formula	space group	theory	remark	result	experiment
ferric selenite	P63/m, #176	revPBE	-	spin magnetic moment of Fe 3.68 Bohr magnetons	-
FeV2O4	Fd-3m	LAK	-	spin magnetic moment of Fe 3.66 Bohr magnetons; spin magnetic moment of V 1.73 Bohr magnetons	ordered moment = 0.85 μB (spinel, for V)
FeTe2O5Br	P21/c	r²SCAN	-	spin magnetic moment of Fe 3.83 Bohr magnetons	ordered moment = 4.02 μB (single crystal, for Fe, amplitude of incommensurate modulated moment, combined 1.8 K and 5 K data, neutron diffraction)
copper iron sulfide	I-42d, #122	vdW-DF3-opt2	-	spin magnetic moment of Fe 2.81 Bohr magnetons	ordered moment = 3.23 μB (chalcopyrite, tetragonal, for Fe, 300 K, powder neutron diffraction)
iron(II) bromide	P-3m1, #164	r²SCAN+D4	-	spin magnetic moment of Fe 3.55 Bohr magnetons	ordered moment = 3.9 μB (for Fe)
CuAl2-type iron digermanide	-	HSE	-	spin magnetic moment of Fe 2.67 Bohr magnetons	ordered moment = 1.2 μB (for Fe)
iron chromite	Fd-3m, #227	HSE06+D3	D3 may have made this false	spin magnetic moment of Fe 3.30 Bohr magnetons; spin magnetic moment of Cr 2.45 Bohr magnetons	-
Ca1 Fe4 Sb12	Im-3, #204	r²SCANh	-	spin magnetic moment of Fe 1.93 Bohr magnetons	-